{"compound": "Ru₂CaSrGe₂", "space_group": "P4mm, no. 99", "method": "vdW-DF3-opt2", "electronic DOS in a window of about ±0.4 eV centered on the Fermi energy [states/eV per atom]": 0.468}
{"compound": "Sn5HgSe6", "space_group": "C2/m", "method": "r²SCAN", "electronic DOS in a window of about ±0.4 eV centered on the Fermi energy [states/eV per atom]": 0.257}
{"compound": "ZnNbTi₂", "space_group": "Cmmm, no. 65", "method": "r²SCAN", "electronic DOS in a window of about ±0.4 eV centered on the Fermi energy [states/eV per atom]": 1.207, "frequency of the highest optical mode at Γ in the computed cell [1/cm]": 248.6}
{"compound": "In₄BiNi", "space_group": "P4/mmm, no. 123", "method": "optPBE-vdW", "electronic DOS in a window of about ±0.4 eV centered on the Fermi energy [states/eV per atom]": 0.514}
{"compound": "HgCdSb₂As₂", "space_group": "Pm, no. 6", "method": "WC", "electronic DOS in a window of about ±0.4 eV centered on the Fermi energy [states/eV per atom]": 0.377}
{"compound": "SnIr₂Ti", "space_group": "I4/mmm, no. 139", "method": "HSE", "electronic DOS in a window of about ±0.4 eV centered on the Fermi energy [states/eV per atom]": 0.133, "frequency of the highest optical mode at Γ in the computed cell [1/cm]": 318.9}
{"compound": "rock-salt HfN", "measured": "shear modulus 141 GPa (isotropic average), Young's modulus 411 GPa (rock salt), C11 679 GPa (rock salt), C12 119 GPa (rock salt), C44 150 GPa (295 K, neutron scattering)", "method": "GGA-PBEsol", "electronic DOS in a window of about ±0.4 eV centered on the Fermi energy [states/eV per atom]": 0.294, "polycrystalline shear modulus in the Voigt-Reuss-Hill approximation [GPa]": 173.6, "polycrystalline Young's modulus (Hill) [GPa]": 435.2, "single-crystal elastic constant C11 [GPa]": 667.1, "single-crystal elastic constant C12 [GPa]": 107.1, "single-crystal elastic constant C44 [GPa]": 124.8}
{"compound": "VNb₅C₆", "space_group": "P-3m1, no. 164", "method": "r2SCAN+rVV10", "electronic DOS in a window of about ±0.4 eV centered on the Fermi energy [states/eV per atom]": 0.388}